Calculated properties

crystal & space group & case & theory & remark & result & experimental value \\
\hline
SrMn2PtTe6 & C2/m & - & r2SCAN & the magnetic order is undecided & magnetic moment per atom 0.00 μB per atom & - \\
TiFeNiAl & F-43m & - & r2SCAN & - & bulk modulus K 166 GPa & - \\
SrAl3Ge2 & R-3m & - & r2SCAN & - & mass density 3.84 g/cm^3; E_hull (compound itself excluded from the hull) 45 meV atom⁻¹; cohesive energy (E_coh) 3.75 eV/atom; total DOS at the Fermi energy 0.12 per eV per atom & - \\
V5Si3 & P63/mcm & - & r2SCAN & - & enthalpy of formation -0.58 eV/atom & V5Si3 (I4/mcm): formation enthalpy = -395 kJ/mol \\
(011)-oriented LuCuO3 surface & Pna2_1 & - & r2SCAN+U & may be polar & surface energy 0.98 J/m^2 & - \\
SmBiMoO5 & P-1 & - & r2SCAN+rVV10 & 4f moments left out & maximum magnetic moment on an individual atom 0.10 μB; volume magnetization μ0M 0.01 T; spin polarization ratio at the Fermi energy (absolute value) 67 %; energy by which FM order is favored over the best competing order 8 meV per magnetic atom & - \\
IrSe2 & P-3m1 & - & r2SCAN+rVV10 & - & volume per atom 19.8 Å³/atom & IrSe2 (Pnma): volume = 19.35 Å³/atom (diffraction) \\
YTa3N6 & Ia-3 & - & r2SCAN & - & volume per atom 12.4 Å³/atom & - \\
Mg2NiP2 & P-3m1 & - & r2SCAN+rVV10 & - & volume per atom 16.7 Å³/atom & - \\
Cs3RbAu4 & P63/mmc & - & HSE06 & - & computed lowest direct bandgap 3.10 eV; computed band gap with SOC 3.00 eV & - \\
Ir3Pt2P2 & P4/nmm & - & r2SCAN+rVV10 & - & magnetic moment per atom 0.00 μB per atom & - \\
Zr2Cr4Si5 & Ibam & double counting: fixed, kelvin: 600 & PBEsol+DMFT at 600 K with a fixed double counting & - & smaller of the magnetic-ion shares of the valence and conduction band edge states in DMFT, taken as 0 when no gap exists or a wide band sets it 0.00 % & - \\
CaBi(PO4)Cl2 & P-1 & - & r2SCAN+rVV10 & - & computed VBM–CBM gap 3.82 eV & - \\
W2O3 & R-3c & - & r2SCAN & - & G-modulus 193 GPa; Young's modulus E 481 GPa & - \\
HgNi4O5 & P6_3/mmc & - & r2SCAN+U & - & computed VBM–CBM gap 1.06 eV & - \\
(211)-oriented SnPo surface & Fm-3m & - & r2SCAN+rVV10 & - & surface energy 0.43 J/m^2 & - \\